Calculated properties

inverse spinel Fe2TiO4 in Imma by PBE+D3 (remark: D3 may have made this false) -> net magnetic moment μ 0.03 μB/atom [lab value: Fe2TiO4 (spinel, Fd-3m): saturation moment per atom 0.0514 μB]
zircon GdVO4 by DFT-r2SCAN -> lattice parameter a 7.214 Å, lattice constant c 6.340 Å [lab value: a = 7.21, c = 6.346 Å (298 K, powder XRD)]
Si by BLYP -> bulk modulus 78 GPa [lab value: bulk modulus 97.7 GPa (diamond, 0 K)]
β-GaS in P63/mmc by OFR2 -> bulk modulus 26 GPa [lab value: bulk modulus 37 GPa]
orthorhombic lanthanum zirconium sulfide La2ZrS5 in Pnma, single point on the r2SCAN geometry by PBE0 -> theoretical band gap 2.55 eV
sodium chloride NaCl by optB88-vdW (remark: without LO-TO splitting) -> highest Γ-point phonon frequency 175 1/cm [lab value: NaCl (Fm-3m): highest zone-centre phonon 164 cm⁻¹ (film, far-infrared transmission)]
CaC2-type LuC2 by BLYP -> lattice parameter a 3.645 Å, lattice constant c 6.082 Å [lab value: a = 3.563, c = 5.964 Å (diffraction)]
zinc blende ZnS by DFT-r2SCAN -> longitudinal acoustic velocity (vL) 5.55 km s⁻¹, shear-wave speed 2.96 km s⁻¹, TD 361 K [lab value: longitudinal speed of sound 5.51 km/s (β), transverse speed of sound 2.56 km/s (sphalerite), Debye temperature 330 K (cubic)]
orthorhombic cesium gadolinium zinc telluride CsGdZnTe3 in Cmcm by rVV10 -> Gd spin magnetic moment ms 6.89 μ_B
triclinic lanthanum copper manganese sulfide La4Cu6MnS10 in P-1 by RPBE -> cell volume per atom 20.2 Å³ per atom [lab value: volume 19.36 Å³/atom (diffraction)]
cubic Mg2Ge by SCAN -> longitudinal acoustic velocity (vL) 6.27 km s⁻¹, shear-wave speed 3.99 km s⁻¹, TD 471 K [lab value: Debye temperature 492 K (from elastic constants measured by sound velocities at 80-300 K)]
CsCl-type LaMg by MS2 -> lattice parameter a 3.935 Å [lab value: a = 3.973 Å (CsCl type)]